Calculated properties

According to PET-OMat-S (machine-learned potential), TiMoAl2 (P4/mmm) has a lowest ω_opt(Γ) (< 0 if imaginary) of 117.9 cm-1.
According to SevenNet-l3i5+D3(BJ) (machine-learned potential), rhombohedral ordered Hf0.4Zr0.6O2 (R-3m, No. 166) has a Hill-averaged shear modulus GH of 97.39 GPa, an E_VRH of 257.7 GPa, an elastic tensor component C11 of 364.3 GPa, an elastic tensor component C12 of 164.1 GPa, an elastic tensor component C13 of 199.1 GPa and an elastic tensor component C33 of 331.5 GPa.
According to DFT (PBEsol), monoclinic LuLa4Sc3Si4 (C2/m, No. 12) (uniaxial [001] strain of +1%) has an atomic volume of 24.9 Å3/atom.
At the PET-OMat-S (machine-learned potential) level, alpha-GdB3O6 shows an atomic volume of 10.1 Å3/atom. Experiment gives GdB3O6 (C2/c) a volume of 9.81 Å³/atom (diffraction).
According to mBJ, CdZn2O3 (I-4m2) (+0.75% biaxial strain in the (001) plane) has a calculated electronic band gap of 1.85 eV.
According to DFT-LDA, tetragonal Ni2TlAl (P4/mmm, No. 123) has an atomic volume of 13.6 Å3/atom.
At the CHGNet 0.3.0+D3(BJ) (machine-learned potential) level, monoclinic NaFeO2 (C2/m, No. 12) (-2% isotropic strain within the (001) plane) (remark: doubtful) shows an atomic volume of 10.3 Å3/atom. As measured, unstrained NaFeO2 (Pna21) has a volume of 13.60 Å³/atom (diffraction).
At the GFN1-xTB (tight binding) level, orthorhombic Ga4P2AsSb (Pmm2, No. 25) shows a Debye characteristic temperature from elastic data of 292.5 K.